DFT results

AlZr$_{6}$SiC$_{4}$ in P$\bar{6}$m2 was studied in TPSS, where its DOS within ~0.4 eV of E$_{F}$ equals 0.291 states/eV per atom.
Within LDA, chromium gallium nitride (Cr$_{3}$GaN) in Pm$\bar{3}$m (constrained to the Co$_{3}$GaN lattice) is found to have a magnetic moment per atom of 0.00 Bohr magnetons per atom.
Within PBEsol, Mn$_{2}$SSe in C2/m (uniaxial [001] strain of +0.8%) is found to have a magnetic moment per atom of 0.00 Bohr magnetons per atom.
zinc-blende BeS in F-43m (-2% uniaxial strain along [001]) was studied in PBEsol+D3(BJ)-ATM, where its static dielectric constant equals 7.1.
Within LDA, Y2Ga2AlInN6 in P1 (+1.5% uniaxial strain along [001]) is found to have a d$_{max}$ from Y to its first coordination shell of 2.332 Å and a strain averaged over the two transverse directions of -0.571 %.
Within SevenNet-l3i5 (machine-learned potential), manganese boride (MnB$_{2}$) in P6/mmm is found to have a volume of 7.5 Å^3/atom. In the lab, it shows a volume of 7.92 Å³/atom (diffraction).
InGaAl2N4 in Pm was studied in HSE06@PBE, where its computed electronic band gap equals 2.92 eV.
Within LAK, Cs6OCl4 in R-3c is found to have a computed electronic band gap of 2.00 eV.
γ-Ni was studied in SevenNet-0 (machine-learned potential), where its longitudinal sound velocity v$_{l}$ (polycrystalline) equals 6.094 km s⁻¹, its aggregate shear-wave velocity V$_{S}$ equals 3.034 km s⁻¹ and its θ$_{D}$ from the mean sound velocity equals 459.0 K. Measurements on it find a longitudinal speed of sound of 5810 m/s (fcc, 293 K), a transverse speed of sound of 3 km/s (isotropic) and a Debye temperature of 375 K (fcc, mean value).
Within SevenNet-l3i5 (machine-learned potential), FeSb in Cmcm (-1.6% biaxial strain in the (001) plane) is found to have an energy difference ΔE with respect to the unstrained lattice of 3.616 meV/atom and an average in-plane normal stress (+ tensile, − compressive) of -2.072 GPa.
Within MACE-MPA-0 (machine-learned potential), Sr2MgB2O6 in C2/m (-0.75% biaxial strain in the (010) plane) is found to have a volume of 11.6 Å^3/atom. Experiment gives unstrained Sr2MgB2O6 (C2/m) a volume of 11.35 Å³/atom (113 K, diffraction).
Within PBE, barium titanium tin oxide (Ba$_{2}$TiSnO$_{6}$) in P4/mmm (biaxially strained by -1.6% in the (100) plane) is found to have an energy difference ΔE with respect to the unstrained lattice of 6.809 meV/atom and an average in-plane normal stress (+ tensile, − compressive) of -5.135 GPa.
Within WC, SnSi4C5 in R3m is found to have a directionally averaged hole effective mass (harmonic mean) of 0.597 m₀.
lanthanum palladium antimonide (LaPd$_{2}$Sb$_{2}$) in P4/nmm (biaxially strained by -1% in the (100) plane) was studied in optB88-vdW, where its DOS within ~0.2 eV of E$_{F}$ equals 0.371 states/eV per atom, its energy difference ΔE with respect to the unstrained lattice equals 1.084 meV/atom and its average in-plane normal stress (+ tensile, − compressive) equals -0.948 GPa.
Within vdW-DF-cx, PHF$_{2}$ in P2$_{1}$2$_{1}$2$_{1}$ (biaxially strained by -0.75% in the (001) plane) is found to have a computed E$_{g}$^dir of 2.793 eV.
cadmium zinc telluride (CdZnTe$_{2}$) in P3m1 was studied in PBEsol, where its lowest zone-center optical phonon frequency (negative if imaginary) equals 31.76 1/cm.
FeF2 in P42/mnm (-2% uniaxial strain along [110]) was studied in PBEsol (remark: not the ground state), where its magnetic moment per atom equals 1.33 Bohr magnetons per atom. As measured, FeF2 (amorphous) has a saturation moment per atom of 1.3 μB (film, approximate; saturated at high field, below 21 K, magnetization).
Within MACE-MPA-0 (machine-learned potential), lithium tantalum oxide (LiTaO$_{3}$) in Pnma is found to have an E$_{f}$ of -2.77 eV per atom. Measurements on LiTaO3 (rhombohedral, R3c) find a formation enthalpy of -1416 kJ/mol (powder, 298 K, oxide melt solution calorimetry with thermochemical cycle).
Sn3Pb3Si2 in Pmm2 (at 1 GPa) was studied in PBEsol, where its volume equals 32.1 Å^3/atom.
Si$_{3}$C$_{5}$ in P$\bar{4}$3m was studied in GFN1-xTB (tight binding) (remark: without LO-TO splitting), where its highest optical phonon frequency at Γ equals 827 1/cm.
indium gallium aluminum antimonide (In$_{2}$GaAlSb$_{4}$) in P$\bar{4}$m2 ((001) plane strained biaxially by +2.4%, remaining dimensions unchanged) was studied in PBEsol, where its average in-plane normal stress (+ tensile, − compressive) equals 2.202 GPa.
Within PBEsol, L12 Pt$_{3}$Ti (biaxially strained by +2.4% in the (001) plane) is found to have a lowest zone-center optical phonon frequency (negative if imaginary) of 84.57 1/cm.
Zr$_{2}$Cd$_{2}$P$_{3}$Cl$_{3}$ in C2/m was studied in PBE+D3(BJ), where its volume equals 22.4 Å^3/atom.
Within PBEsol, Ag$_{4}$OS in P$\bar{4}$3m is found to have a ρ of 6.364 g/cc, an average nearest-neighbour interatomic distance of 2.090 Å, a lattice constant a of 5.002 Å and a mean first-shell distance at the Ag site of 2.053 Å.
Within LDA, yttrium gallium indium nitride (YGaInN$_{3}$) in P3m1 (remark: doubtful) is found to have a directionally averaged hole effective mass (harmonic mean) of 0.662 m₀.
paraelectric NbLiO$_{3}$ (uniaxial [1$\bar{1}$00] strain of +1%) was studied in PBEsol, where its energy difference ΔE with respect to the unstrained lattice equals 0.636 meV/atom and its uniaxial stress σ (positive in tension) equals 2.245 GPa.
Within HSE06, Sc$_{2}$Cs$_{2}$SO$_{3}$ in R$\bar{3}$m is found to have a computed electronic band gap of 4.05 eV.
zirconium molybdenum carbide (Zr$_{3}$MoC$_{4}$) in C2/m (uniaxial [001] strain of +4.5%) was studied in PBEsol, where its DOS within ~0.2 eV of E$_{F}$ equals 0.365 states/eV per atom, its energy difference ΔE with respect to the unstrained lattice equals 29.89 meV/atom and its uniaxial stress σ (positive in tension) equals 17.59 GPa.
lead tungsten selenide (PbWSe$_{4}$) in P2/m was studied in rev-vdW-DF2, where its DOS within ~0.2 eV of E$_{F}$ equals 0.365 states/eV per atom.
GeSiO4 in P-3m1 was studied in PBE, where its lattice constant a equals 5.442 Å, its cell parameter along the c axis equals 8.998 Å, its ρ equals 2.370 g/cc and its average nearest-neighbour interatomic distance equals 1.661 Å.
Within r2SCAN, GeScBiTe$_{4}$ in I$\bar{4}$m2 (under uniaxial strain of +3% in the [001] direction, other dimensions fixed) is found to have an energy difference ΔE with respect to the unstrained lattice of 8.590 meV/atom and a uniaxial stress σ (positive in tension) of 2.693 GPa.
Within HSE06, Cu$_{2}$SSe in P$\bar{6}$m2 is found to have a computed electronic band gap of 0.00 eV.